DFT results

HSE06 gives sulvanite Cu3NbS4 (P-43m) (temperature: 300) a κph at room temperature along the most thermally conductive direction, from the BTE at the HSE06 level of 3.90 W/m·K, an average lattice thermal conductivity without isotope scattering at room temperature from the Boltzmann transport equation using HSE06 of 3.92 W/m·K, a τ_4ph⁻¹/τ_tot⁻¹ for heat-carrying phonons at room temperature (HSE06, Boltzmann equation) of 9.6 %, a phonon MFP at 50% of cumulative κL at room temperature from the HSE06 Boltzmann transport equation of 61.0 nm, a lattice thermal conductivity along the a axis at room temperature from the Boltzmann transport equation with HSE06 of 3.90 W/m·K and a lattice thermal conductivity along the b axis at room temperature from the Boltzmann transport equation with HSE06 of 3.90 W/m·K. As measured, it has a thermal conductivity of 2.71 W/(m K) (polycrystal, 323 K, laser flash).

r²SCAN gives ordered Hf0.75Ti0.25C (Pm-3m, #221) an incompressibility of 245 GPa.

r²SCAN gives Ni12K2As7 (P-6, #174) a current spin polarization P (majority minus minority) of 0.00 %, a minimum plasma energy ħω_p over all directions of 1.57 eV, a highest Drude plasma frequency along any direction of 3.70 eV, a ρλ product of 20.8 10⁻¹⁶ Ω m², a resistivity × electron MFP, best axis of 10.4 10⁻¹⁶ Ω m² and a product of bulk resistivity and mean free path along the least favourable axis of 41.6 10⁻¹⁶ Ω m².

AMSET without the carriers' screening of phonons (r²SCAN's bands fitted to HSE06's, with spin-orbit coupling) predicts that ordered CuGa0.5Al0.5S2 (I-4, #82) has a ratio of POP to total scattering rate for holes in the pristine crystal at T = 600 K of 97 %, a best-to-worst-axis S²σ ratio at 600 K from AMSET, at the hole concentration that maximises the best-axis S²σ of 1.1, a (S²σ)_max for hole doping along the highest-PF axis (AMSET, T = 600 K) of 20.4 μW/(cm K²), a hole conductivity σp from AMSET (10¹⁹ holes/cm³, 600 K) of 15 S/cm and an AMSET-calculated mobility at 600 K for a hole concentration of 10¹⁹ cm⁻³ of 9 cm²/Vs.

r²SCAN+DMFT at 600 K with a fixed double counting, paramagnetic, with an assumed rate for phonons gives Co3Fe2Ge (P-3m1, #164) a DMFT resistivity at 600 K of 153 μΩ-cm and a thermoelectric power calculated within DMFT at 600 K of -25.5 μV/K.

Meep, on r²SCAN gives InCu4Sc (F-43m, #216) an image contrast of the mask's dense lines of 93.1 % and a mask ΔBF between two pitches of 13.3 nm.

r²SCAN predicts that V3Rb2O8 (P4bm, #100) (remark: the magnetic order is undecided) has a site magnetic moment (max.) of 0.61 Bohr magnetons, a μ0M of 0.05 T and a lowest energy among non-FM spin configurations, referenced to FM of 0.0 meV per magnetic atom.

r²SCAN+rVV10 gives Dy3Pd2In3 (P-62m) a mass density of 9.54 g/cm^3, an energy relative to competing phases of 25 meV per atom and a DOS(EF) of 0.52 per eV per atom.

strained cells' levels (r²SCAN, without spin-orbit coupling) predicts that As2TeSe2 (C2/m, #12) has a deformation potential E_def of the valence band of 2.2 eV.

r²SCAN+rVV10 gives SnRh2Ba2 (C2/c, #15) a current spin polarization P (majority minus minority) of 0.00 %, an rms Fermi velocity of 3.33 10⁵ m/s, a minimum plasma energy ħω_p over all directions of 1.92 eV, a ρλ product of 27.4 10⁻¹⁶ Ω m², a resistivity × electron MFP, best axis of 16.3 10⁻¹⁶ Ω m² and a product of bulk resistivity and mean free path along the least favourable axis of 47.4 10⁻¹⁶ Ω m².

r²SCAN predicts that the reidite-type hafnium silicate (001) surface has an ionization potential of 7.77 eV.

r²SCAN+rVV10 gives PbNb2O6 (lead metaniobate) (C2/c, #15) a volume of 13.0 Å3/atom. In experiments on PbNb2O6 (R3m), the volume is 13.62 Å³/atom (diffraction).

HSE06 predicts that CuY4S3 (Cmmm, #65) has a total magnetic moment per atom of 0.00 μ_B/atom.

r²SCAN gives IrMo2B2 (Pnnm, #58) an incompressibility of 326 GPa.

Boltzmann equation in the hybrid HSE06, with Ti's mass set to 65.4 predicts that TiZn2ON2 (Cmc2_1, #36) (temperature: 300, mass of: Ti, mass: 65.4) has a proportion of lattice thermal conductivity due to interband phonon tunnelling at room temperature (Boltzmann transport, HSE06, modified mass for one element) of 1.04 %, a 4ph share of the total scattering rate of heat-carrying phonons at room temperature (HSE06 phonon BTE, mass substitution on one element) of 6.2 %, a phonon mean free path at 50% cumulative lattice thermal conductivity at room temperature (BTE, HSE06, one element's mass changed) of 166.2 nm, an a-axis lattice thermal conductivity at room temperature (BTE, HSE06, atomic mass of one element modified) of 37.32 W/m·K, a κL along b at room temperature (BTE, HSE06, one element's mass modified) of 22.91 W/m·K and a c-axis lattice thermal conductivity κl at room temperature from Boltzmann transport with the HSE06 hybrid functional and a modified mass for one element of 32.13 W/m·K.

r²SCAN gives D019 Ir3Mo a current spin polarization P (majority minus minority) of 0.00 %, a minimum plasma energy ħω_p over all directions of 5.50 eV, a highest Drude plasma frequency along any direction of 5.82 eV, a ρλ product of 9.1 10⁻¹⁶ Ω m², a resistivity × electron MFP, best axis of 8.5 10⁻¹⁶ Ω m² and a product of bulk resistivity and mean free path along the least favourable axis of 9.5 10⁻¹⁶ Ω m².